Simulation summary

PBEsol run on F1 H4 N1 [P6_3mc, #186], biaxially strained by +1% in the (0001) plane, cell otherwise fixed finished: mean electronic relative permittivity = 1.820, long-wavelength refractive index (mean over directions) = 1.349, birefringence (extraordinary less ordinary index) = 0.001 [lab value: unstrained F1 H4 N1 (solid, P63mc): refractive index 1.315 (at 589 nm, hexagonal)]
PET-OMat-S (machine-learned potential) run on Pb1 Se1, atomically thin sheet, uniaxial ΔL/L0 = -0.5% along the in-plane direction orthogonal to a shortest lattice vector (remark: without LO-TO splitting) finished: highest zone-center phonon frequency = 164 cm⁻¹
PBE run on antifluorite Mg2Ge [Fm-3m] finished: calculated band gap = 0.15 eV [lab value: band gap 0.57 eV (0 K, indirect)]
PBEsol run on Fe3GaN [Pm-3m] finished: density = 8.351 g/cm³, mean distance to the nearest neighbour = 1.994 Å, lattice constant a = 3.683 Å, mean distance from the Ga site to its 12 nearest neighbours = 2.604 Å [lab value: a = 3.797 Å (powder, X-ray diffraction)]